According to mTASK, Cd$_{3}$SbCl$_{3}$ in Pm$\bar{3}$m (cell parameters taken from Cd$_{3}$SbBr$_{3}$) has a calculated band gap of 0.49 eV.

According to TASK, MgSiS$_{3}$ in C2/c has a calculated band gap of 3.52 eV.

According to r2SCAN+rVV10, LaLuTa$_{2}$N$_{4}$O$_{2}$ in Fmm2 has a calculated band gap of 1.37 eV.

According to HSE12s, Hf$_{2}$Ti$_{4}$NiSb in Pm (ε$_{biax}$ = +1.6% in the (100) plane) has a volume of 18.0 Å³ per atom.

According to HSE06 hybrid DFT, Nb$_{7}$Ti in I4/mmm (remark: doubtful: the k-mesh, or the interpolation on it, may be too coarse) has a shear modulus (Hill average) of 24.78 GPa, a Young's modulus (Hill average) of 70.92 GPa, an elastic constant C11 of 206.6 GPa, an elastic constant C12 of 168.9 GPa and an elastic constant C44 of 12.01 GPa.

At the r2SCAN meta-GGA level, C$_{4}$H$_{12}$I$_{4}$N$_{2}$ in P$\bar{1}$ (at p = 6 GPa) shows a lowest optical phonon at the zone centre (negative if imaginary) of 53.26 cm⁻¹.

At the GGA-PBEsol level, TaAg$_{6}$Al$_{5}$ in Cmmm shows a lowest optical phonon at the zone centre (negative if imaginary) of -45.72 cm⁻¹.

At the HSE06 hybrid DFT level, Ir$_{3}$Co in I4/mmm (-1% uniaxial strain parallel to [001]) shows a magnetic moment of 0.68 μB per atom.

According to SevenNet-0 (machine-learned potential), SrCu$_{2}$F$_{6}$ in C2/m (remark: without LO-TO splitting) has a highest zone-center phonon of 461 cm⁻¹.

According to HSE06 hybrid DFT, zircon-type LaVO$_{4}$ has a calculated band gap of 4.65 eV. When LaVO4 (P21/c) is measured, the optical gap is 3.4 eV (roughly, from a Tauc plot that assumes an indirect gap, at room temperature, by diffuse reflectance, on a polycrystal).

At the rVV10 level, In$_{3}$Al$_{5}$As$_{3}$Sb$_{5}$ in R3m (remark: doubtful: it includes the strain energy of another functional's geometry) shows a formation energy of -0.17 eV per atom.

At the r2SCAN meta-GGA level, Ba$_{2}$TlPCl$_{2}$ in P$\bar{6}$m2 ([1$\bar{1}$00] axis strained by -2.25%, remaining dimensions unchanged) shows a lowest optical phonon at the zone centre (negative if imaginary) of 28.37 cm⁻¹.

According to EAM (force field), Co5CuTi6 in Cmmm (+2% biaxial strain in the (100) plane, other dimensions held) has an energy relative to the unstrained cell of 9.904 meV/atom and a mean in-plane stress, positive in tension of 5.298 GPa.

At the HSE06 hybrid DFT level, Ba$_{2}$Sr$_{2}$SiGe in P$\bar{4}$m2 (remark: doubtful) shows an electron effective mass of 0.98 electron masses.

According to GGA-PBEsol, Hf$_{3}$CoBi in P2$_{1}$/m (remark: without LO-TO splitting) has a highest zone-center phonon of 303 cm⁻¹.

At the r2SCAN meta-GGA level, Cd$_{5}$BeS$_{3}$Te$_{3}$ in Cm (ε$_{biax}$ = -1.2% in the (001) plane) shows a longest distance from S to its first shell of neighbours of 2.570 Å and a strain normal to the (001) plane of 1.398 %.

According to HSEsol, Ba2PtCuSb2 in P-6m2 has a density of states within about 0.2 eV of the Fermi level of 0.311 states/eV per atom.

According to GGA-PBEsol, AgAuSiSSe$_{2}$ in P2$_{1}$ (remark: doubtful: it relaxed to a cell whose proportions differ from the given one's by over 8%) has an onset of strong absorption (10 per μm) of 2.017 eV, a reflectance at 589 nm of 31.97 %, a refractive index at 589 nm of 3.510, an extinction coefficient at 589 nm of 0.547, a refractive index at 193 nm of 1.798 and an extinction coefficient at 193 nm of 1.813.

According to r2SCAN+rVV10, C$_{14}$H$_{12}$N$_{2}$O$_{4}$ in P$\bar{1}$ (ε$_{biax}$ = -1.6% in the (001) plane) (remark: doubtful: the cell may not be fully relaxed) has an electron effective mass of 3.08 electron masses.

According to SCAN+rVV10, Ag$_{5}$Al$_{4}$ in I4/mmm has a density of states within about 0.2 eV of the Fermi level of 0.341 states/eV per atom.

At the MN12-SX level, Mg$_{2}$CdAs$_{2}$O$_{8}$ in P$\bar{1}$ (cell parameters taken from Mg$_{2}$CuAs$_{2}$O$_{8}$) shows a calculated band gap of 4.57 eV.

At the OFR2 level, Ti$_{4}$PtAl$_{5}$ in P4/mmm shows a density of states within about 0.2 eV of the Fermi level of 0.696 states/eV per atom.

At the GGA-PBEsol level, Hf4CrN4 in I4/m shows a magnetic moment of 0.02 μB per atom.

According to GGA-PBEsol, Ti$_{3}$Co$_{2}$Ga$_{3}$ in P$\bar{6}$2m has a density of states within about 0.2 eV of the Fermi level of 0.544 states/eV per atom.

At the r2SCAN meta-GGA level, NbV$_{5}$ in P$\bar{3}$m1 shows a volume of 14.1 Å³ per atom.

At the EAM (force field) level, α′-CoFe (+1.6% uniaxial strain parallel to [001]) shows an energy relative to the unstrained cell of 0.668 meV/atom and a uniaxial stress, positive in tension of 1.183 GPa.

At the LDA (VWN) level, Mn$_{3}$FePt$_{2}$ in P4/mmm shows a magnetic moment of 1.76 μB per atom.

At the HISS level, SnGeSi in P$\bar{3}$m1 shows a calculated band gap of 0.00 eV.

At the HSE06 hybrid DFT level, ZnS in P3m1 (ε$_{biax}$ = +2% in the (10$\bar{1}$0) plane) shows a calculated smallest direct gap of 3.171 eV. When unstrained ZnS (zincblende, F-43m) is measured, the band gap is 3.54 eV (300 K, direct).

At the PBEsol+SOC level, D022 VPt$_{3}$ in I4/mmm shows a density of states within about 0.2 eV of the Fermi level of 0.956 states/eV per atom, a largest spin moment on one atom of 0.585 μB and a largest orbital moment on one atom, in size of 0.053 μB. In the lab, VPt3 (phase not stated) shows an ordered moment of 1 μB (for V, 1.7 K, atomically ordered).

According to HSE06 hybrid DFT, NpSi$_{2}$ in C2/c (ε$_{biax}$ = +3% in the (001) plane) has a density of states within about 0.4 eV of the Fermi level of 0.479 states/eV per atom.

At the HSE06+D3 level, C$_{9}$H$_{10}$P$_{2}$ in P2$_{1}$ shows a calculated smallest direct gap of 4.242 eV.